DFT (PBE) run on orthorhombic InGa2PAs2 (Imm2), (001)-plane biaxial strain: -2% finished: electron effective mass = 0.04 electron masses
AM05 run on cubic ScGe2TaO6 (Fm-3m) finished: computed band gap = 1.65 eV
DFT (PBE) run on Ba2TiTaO6 (P4/mmm), -2.25% biaxial strain in the (001) plane finished: strain normal to the (001) plane = 1.606 %
DFT (PBE) run on rhombohedral Mo6PbS8 (R-3) finished: volume = 19.2 Å³ per atom; vs experiment: volume = 18.63 Å³/atom (diffraction)